Computed values

Task: estimate the PBE+D3(BJ) result for c-BP.
Answer: atomic volume 11.7 Å³ per atom
Experimentally, it has a volume of 11.77 Å³/atom (diffraction).